GGA-PBEsol run on Fr2Na3Cl5 (C2/m) finished: static dielectric constant ε0 = 7
r²SCAN run on Ta8In (I4/mmm) finished: volume per atom = 18 Å³ per atom
r²SCAN run on SrPt2As2 (I4/mmm) finished: volume per atom = 21 Å³ per atom
PET-MAD-S 1.6 (machine-learned potential) run on SrWO4 (Cmc2_1) finished: volume per atom = 13 Å³ per atom
GGA-PBEsol run on Ga2PAs (P2_1/m) finished: VRH shear modulus G = 46.27 GPa, VRH-averaged elastic modulus E = 114.1 GPa, isotropic Poisson ratio (VRH) = 0.233, empirically estimated Vickers hardness = 6.987 GPa, longitudinal sound velocity vl (polycrystalline) = 5.301 km/s
GGA-PBEsol run on Sc4Sb3As (Pm-3m) finished: speed of sound (shear waves, polycrystal) = 2.704 km/s, Debye temperature from elastic constants = 313.4 K
HISS run on RbBeCl3 (Cmc2_1), uniaxially strained by +0.8% along [001] finished: theoretical smallest valence-to-conduction band gap at the same k-point = 7.483 eV
PET-OMat-S (machine-learned potential) run on Cd4MgZnSe5Te (Cm), -1% biaxial strain parallel to (001) (remark: without LO-TO splitting) finished: maximum zone-center phonon frequency (no LO-TO splitting) = 286 cm^-1
MACE-MPA-0 (machine-learned potential) run on Ca4BiTeSBr (I-4m2) finished: K0 = 36 GPa
r2SCAN+D3(BJ)-ATM run on Ba4SnGeSeS7 (P1) (remark: doubtful) finished: directionally averaged hole effective mass (harmonic mean) = 0.618 mₑ
r2SCAN+D4 run on CaCdF4 (P4/mmm), periodic 1/1 multilayer finished: theoretical Eg = 4.9 eV
MACE-MPA-0 (machine-learned potential) run on BaIrNiGa (R3m) finished: E_f = -0.3 eV/atom
DFT-LDA run on W2CoNi (Pmm2), in the W2RuNi lattice finished: N(E) within ~0.2 eV of EF = 0.782 states/eV per atom, average band velocity magnitude at EF = 3.536 10⁵ m/s
PET-OMat-S (machine-learned potential) run on TiRhCuGa (F-43m), +1.2% biaxial strain parallel to (111) finished: volume per atom = 14 Å³ per atom
r²SCAN run on MnNi2 (Fd-3m) (remark: not the ground state) finished: N(E) within ~0.2 eV of EF = 0.779 states/eV per atom, spin polarization near EF = -60.72 %, highest spin magnetic moment among all atomic sites = 4.029 Bohr magnetons
HSE run on Mg4TeS3 (Cm) finished: E_f = -1.4 eV/atom
PET-MAD-S 1.6 (machine-learned potential) run on TaNbAg (P4/nmm) finished: volume per atom = 18 Å³ per atom
PET-OMAD-S+D3(BJ) (machine-learned potential) run on BiTeCl (P6_3mc) finished: volume per atom = 30 Å³ per atom
GGA-PBEsol run on Sr2CaF6 (Immm) (remark: doubtful) finished: directionally averaged hole effective mass (harmonic mean) = 2.360 mₑ
MACE-MPA-0 (machine-learned potential) run on Nb2Ni2GeSi (P4mm) finished: VRH shear modulus G = 83.77 GPa, VRH-averaged elastic modulus E = 219.5 GPa, elastic tensor component C11 = 255.7 GPa, elastic tensor component C12 = 177.0 GPa, elastic tensor component C13 = 141.4 GPa, elastic tensor component C33 = 303.0 GPa
PET-OMat-S (machine-learned potential) run on NiAs-type PtBi finished: largest normal-mode wavenumber at the simulation cell's Brillouin-zone center = 123.0 cm^-1
HSE run on HgTe (F-43m), at a pressure of 6 GPa finished: theoretical Eg = 0.3 eV; vs experimental value: HgTe (F-43m) at ambient pressure: band gap = 0 eV (a semimetal, at an unstated temperature)
r²SCAN run on VIr (Pmma) finished: N(E) within ~0.2 eV of EF = 1.299 states/eV per atom, average band velocity magnitude at EF = 2.960 10⁵ m/s
GGA-PBEsol run on Cd2Zn3SSe4 (R3m), -1.5% biaxial strain parallel to (11-20) finished: volume per atom = 24 Å³ per atom